{"formula": "monoclinic ordered Bi2Se2.5S0.5", "sg": "No. 12", "xc": "r²SCAN+rVV10", "average volume per atom [Å³/atom]": 29.7}
{"formula": "tetragonal Cs2CaI4", "sg": "No. 139", "xc": "PBEsol ΔSCF, scaled to measurement", "estimated energy of the first Ce³⁺ 4f–5d absorption band [eV]": 3.21}
{"formula": "orthorhombic Pt3Si", "sg": "No. 71", "xc": "DFT (r2SCAN)", "enthalpy of formation [eV atom⁻¹]": -0.56, "experiment": "Pt3Si (phase not stated): formation enthalpy -211 kJ/mol (298 K)"}
{"formula": "orthorhombic Co3IrPd2", "sg": "No. 38", "xc": "DFT (r2SCAN)", "average volume per atom [Å³/atom]": 13.0}
{"formula": "orthorhombic SrPdO3", "sg": "No. 63", "xc": "hybrid DFT (HSE06)", "computed bandgap [eV]": 2.13}
{"formula": "hexagonal Ba3Pt7Ag8", "sg": "No. 189", "case": "(11-20) slab", "xc": "DFT (r2SCAN)", "surface energy per unit area [J/m2]": 1.10}
{"formula": "orthorhombic MoOsC", "sg": "No. 58", "xc": "DFT (r2SCAN)", "average volume per atom [Å³/atom]": 11.6}
{"formula": "Ag2GaTe3", "sg": "Imm2", "case": "(100) surface, slab: large", "xc": "the study of adsorption in BEEF-vdW (on RPBE's structures)", "standard deviation σ_BEEF of the binding energy of adsorbed COOH [eV]": 0.23, "standard deviation σ_BEEF of the binding energy of adsorbed HCOO [eV]": 0.26, "BEEF-vdW ensemble uncertainty in the adsorption energy difference between COOH and HCOO [eV]": 0.13}
{"formula": "rhombohedral AgCuAl2O4", "sg": "No. 166", "xc": "r²SCAN+rVV10", "elastic shear modulus [GPa]": 70, "E-modulus [GPa]": 188}
{"formula": "monoclinic Mg4Ti3O10", "sg": "No. 5", "xc": "DFT (r2SCAN)", "bulk modulus B [GPa]": 149}
{"formula": "orthorhombic HfSn2O6", "sg": "No. 47", "xc": "DFT (r2SCAN)", "average volume per atom [Å³/atom]": 12.3}
{"formula": "tetragonal STO", "xc": "r²SCAN+U+rVV10", "computed minimum direct band gap [eV]": 2.51, "experiment": "band gap 3.26 eV (perovskite, single crystal, 3 K, optical absorption)"}